TiSHCl (R3m, rhombohedral), -1.6% isotropic strain within the (0001) plane
functional: HSE06+D3
cell volume per atom: 14 Å^3/atom

TlGeTe3 (P21/m, monoclinic), under an applied pressure of 1 GPa
functional: r²SCAN
remark: doubtful: the cells may differ in a second way, such as a distortion that only some of them made, so their differences needn't come from the stated change
cell volume per atom: 30 Å^3/atom

Cd4Hg2SeSTe4 (C222, orthorhombic), -0.5% isotropic strain within the (001) plane
functional: r²SCAN
cell volume per atom: 32 Å^3/atom

ZrS (P4/nmm), +3% biaxial strain in the (110) plane
functional: PET-MAD-S 1.6 (machine-learned potential)
cell volume per atom: 20 Å^3/atom
measured: unstrained ZrS (P4/nmm): volume 19.88 Å³/atom (diffraction)

zinc metasilicate (Ibam, orthorhombic), uniaxially strained by -2% along [001]
functional: PBEsol
cell volume per atom: 14 Å^3/atom
measured: unstrained ZnSiO3 (C2/c): volume 11.05 Å³/atom (diffraction)

Nb3Co2NiSi3 (P3m1, trigonal), uniaxially strained by +1% along [0001]
functional: r²SCAN
cell volume per atom: 15 Å^3/atom

LaNiO3 (R-3c), +1.5% biaxial strain in the (0001) plane
functional: SevenNet-0 (machine-learned potential)
cell volume per atom: 12 Å^3/atom
measured: unstrained LaNiO3 (R-3c): volume 11.30 Å³/atom (diffraction)

ordered InP0.4As0.6 (I-4m2, tetragonal), +1.6% isotropic strain within the (110) plane
functional: PET-OMat-S (machine-learned potential)
cell volume per atom: 29 Å^3/atom

ordered PbS0.5Se0.5 (P4mm, tetragonal)
functional: rev-vdW-DF2
cell volume per atom: 28 Å^3/atom

Cs4TlBi3 (Pmm2, orthorhombic)
functional: r²SCAN
cell volume per atom: 52 Å^3/atom

Cr8Ir (I4/mmm, tetragonal), uniaxially strained by -1.5% along [001]
functional: PET-OMat-S (machine-learned potential)
cell volume per atom: 12 Å^3/atom

Rb2Sc2Bi2Te (I4/mmm, tetragonal)
functional: PBEsol
cell volume per atom: 37 Å^3/atom

Mn3Ir (Pm-3m)
functional: SevenNet-0 (machine-learned potential)
cell volume per atom: 12 Å^3/atom

Ta11Cr (Cmmm, orthorhombic), +0.8% isotropic strain within the (100) plane
functional: r²SCAN
cell volume per atom: 18 Å^3/atom

PbZrP2O8 (C2/m, monoclinic)
functional: SevenNet-0 (machine-learned potential)
cell volume per atom: 15 Å^3/atom

TiAuAl (P63/mmc), -1.5% biaxial strain in the (10-10) plane
functional: EAM (force field)
cell volume per atom: 18 Å^3/atom

CH6BF4N3 (R3m, rhombohedral), under an applied pressure of 3 GPa
functional: rVV10
cell volume per atom: 8 Å^3/atom
measured: CH6BF4N3 (R3m) at ambient pressure: volume 9.73 Å³/atom (diffraction)

arsenic trichloride (R-3, rhombohedral)
functional: rev-vdW-DF2
cell volume per atom: 29 Å^3/atom

Zr4O2SbS (P-6m2, hexagonal)
functional: HISS
cell volume per atom: 16 Å^3/atom

SmTi2AlN (P4/mmm, tetragonal)
functional: PET-OMat-S (machine-learned potential)
cell volume per atom: 17 Å^3/atom

Ti2FeAuCo2Al2 (P-4m2, tetragonal)
functional: r²SCAN
remark: not the ground state; doubtful: the cell isn't fully relaxed
cell volume per atom: 13 Å^3/atom

cubic double perovskite strontium aluminum niobate, +1.5% isotropic strain within the (111) plane
functional: HSE06
cell volume per atom: 12 Å^3/atom

Hg3Sn2S2Te3 (R3m, rhombohedral)
functional: PET-OMat-S (machine-learned potential)
cell volume per atom: 27 Å^3/atom

Hf6ZrTiN2 (P4/mmm, tetragonal)
functional: r²SCAN
cell volume per atom: 18 Å^3/atom